Formula	Space group	System	Method	Remark	Result	experiment
In3As2Sb	Imm2	-	r²SCAN	-	atomic volume 30.6 A^3/atom	-
Sn2AlAgK4	C2/m	-	GGA-PBEsol	-	atomic volume 34.4 A^3/atom	-
Nb2CaPbO6	P4/mmm	-	SevenNet-0 (machine-learned potential)	-	bulk elastic modulus 165 GPa	-
HfFe2SrO6	R3	-	MACE-MPA-0 (machine-learned potential)	without LO-TO splitting	ω_max(Γ) 617 cm-1	-
SnNiO2Cl2	-	isolated sheet, +0.75% uniaxial strain along the shortest lattice vector	revPBE	-	maximum site-projected spin moment 1.565 Bohr magnetons; elastic strain energy 0.345 meV/atom; uniaxial stress (tension positive) 0.793 N/m	-
Cd4PbS4Se	I-4m2	+3% (100) biaxial strain	RPBE	-	computed minimum direct energy gap 1.339 eV	-
Ti4CN3	Cmmm	+0.5% biaxial strain in the (100) plane	PW91	-	electronic DOS in a window of about ±0.2 eV centered on the Fermi energy 0.380 states/eV per atom	-
Hf2GeSiO8	I-4	-	MACE-MPA-0 (machine-learned potential)	-	G_Hill 96.46 GPa; modulus of elasticity (Hill average) 252.9 GPa; C11 411.3 GPa; C12 168.2 GPa; C13 140.1 GPa; C33 311.9 GPa	-
Ba6GeN2Te	P-6m2	(0001) plane strained biaxially by +1%, remaining dimensions unchanged	GGA-PBE	-	elastic strain energy 1.216 meV/atom; average in-plane normal stress (+ tensile, − compressive) 0.598 GPa	-
SnGe	F-43m	-	revPBE	without LO-TO splitting	ω_max(Γ) 218 cm-1	-
zinc silicon nitride	P-6m2	6 GPa	r²SCAN+rVV10	-	computed energy band gap 0.00 eV	-
ZnMgO2	P3m1	under uniaxial strain of -1.5% in the [1-100] direction, other dimensions fixed	GGA-PBE	-	static k value 7.6	-
NbFePb2O6	Pmm2	ferromagnetically ordered	PBE+U	-	maximum site-projected spin moment 4.190 Bohr magnetons	PbFe0.5Nb0.5O3 (alloy, rhombohedral perovskite, R3): ordered moment = 0.8 μB (polycrystal, for Fe, 77 K, neutron diffraction)
lanthanum copper oxyselenide	P4/nmm	-1% (110) biaxial strain	AM05	-	average electron effective mass 0.47 mₑ	-
NiIn2S4	Fd-3m	-	PET-OMat-S (machine-learned potential)	-	bulk elastic modulus 69 GPa	-
GaInN2	Cm	-	GGA-PBE	-	average electron effective mass 0.05 mₑ	-
Ga3P2N	Cmc2_1	under uniaxial strain of +2.4% in the [001] direction	GLLB-SC	-	average electron effective mass 0.38 mₑ	-
WSSe	-	isolated sheet, -1.2% in-plane biaxial strain	GGA-PBE	doubtful	valence band maximum below the vacuum level 5.63 eV	-
SnSSe	Cm	-	PET-OMAD-S+D3(BJ) (machine-learned potential)	-	atomic volume 22.4 A^3/atom	-
Mo4S7Se	P3m1	-4.5% biaxial strain in the (0001) plane, other dimensions held	PBE+D3(BJ)	-	elastic strain energy 69.43 meV/atom; average in-plane normal stress (+ tensile, − compressive) -15.17 GPa	-
PbSi3C2Ge2	P3m1	-	r²SCAN+rVV10	-	electronic DOS in a window of about ±0.2 eV centered on the Fermi energy 0.150 states/eV per atom	-
wurtzite MgO	P63mc	-	PET-OMAD-S (machine-learned potential)	-	atomic volume 11.9 A^3/atom	MgO (Fm-3m): volume = 9.34 Å³/atom (296 K, diffraction)
TaNbW2O8	Pm	-	GGA-PBEsol	-	electronic DOS in a window of about ±0.4 eV centered on the Fermi energy 0.397 states/eV per atom	-
Mo2YKO6	P4/mmm	-	GGA-PBEsol	-	E_f -2.33 eV/atom	-